Calculated properties

Task: estimate the r²SCAN result for the neutral point defect V_Pt (site 1 of 2) in K3Pt2O4 (Cmcm) (36-atom cell).
Answer: mean outward shift of the defect site's first shell of neighbours 0.251 Å and largest shift of a host atom 0.300 Å

Q: What does r2SCAN+SOC give for the point defect As_P (5-fold site) in La2Ir2Pt2P3 (I-4m2) (1 in 12)?
A: The density of states within about 0.4 eV of the Fermi level is 0.363 states/eV per atom.

In experiments on CrCl3 (R-3), the ordered moment is 2.86 μB (single crystal, for Cr, 5.5 K, single-crystal neutron diffraction).
Task: estimate the DFT-LDA result for rhombohedral CrCl3 (R-3).
Answer: largest spin moment on one atom 2.694 μB

Task: estimate the r²SCAN result for the point defect Ga_Si in Zr2TaSiC4 (P3m1) (1 in 4).
Answer: density of states within about 0.4 eV of the Fermi level 0.286 states/eV per atom

Q: What does HSE give for the neutral point defect O_i in MnFe6Ge (P-6m2) (24-atom cell)?
A: The density of states within about 0.4 eV of the Fermi level is 0.350 states/eV per atom, the spin polarisation near the Fermi level is -37.49 %, the net spin moment of the cell is 63.92 μB and the largest spin moment on one atom is 3.873 μB.

Task: estimate the r²SCAN result for RhPt8Pd2(001) surface (C2/m) (17.8 Å film).
Answer: calculated band gap 0.0 eV

Q: What does HSE12s give for the (001) surface of Sc2ZrN3 (Immm) (14.3 Å film)?
A: The work function is 2.3 eV.

Task: estimate the BEEF-vdW result for Fe8Ga(110) surface (I4/mmm) (6.0 Å film).
Answer: magnetic moment 2.3 μB per atom

Q: What does r²SCAN give for ordered Hf0.5Ti0.5Ir2Zn (P4/mmm)?
A: The lattice constant a is 4.359 Å and the lattice constant c is 6.201 Å.

Task: estimate the DFT-LDA result for hcp Hf (remark: doubtful).
Answer: mean Fermi velocity 3.366 10⁵ m/s

Task: estimate the r2SCAN+SOC result for the point defect Hf_Ta (site 1 of 3) in Ta6MoC7 (C2/m) (1 in 18).
Answer: density of states within about 0.4 eV of the Fermi level 0.321 states/eV per atom

Task: estimate the PBEsol+DMFT result for the point defect Nb_Ag in beta-AgAlO2 (1 in 8).
Answer: largest lasting moment of a d shell in the paramagnet 2.620 μB and largest instantaneous moment of a d shell 2.791 μB

Task: estimate the r²SCAN result for Mo2P3 (C2/m).
Answer: density of states within about 0.4 eV of the Fermi level 0.365 states/eV per atom

Q: What does r²SCAN give for Pt3Ge2 (Cmcm)?
A: The density of states within about 0.4 eV of the Fermi level is 0.377 states/eV per atom.

Task: estimate the GGA-PBEsol result for the neutral point defect In_Al (site 3 of 4) in ordered In0.2Al0.8P0.8As0.2 (Imm2) (30-atom cell).
Answer: calculated widest gap near the Fermi level 1.228 eV and calculated gap between filled and empty levels 1.228 eV

Q: What does DFT-LDA give for the point defect Ga_Al (next to 8 Al and 4 W) in W2RuAl5 (P4/mmm) (1 in 20)?
A: The density of states within about 0.4 eV of the Fermi level is 0.608 states/eV per atom.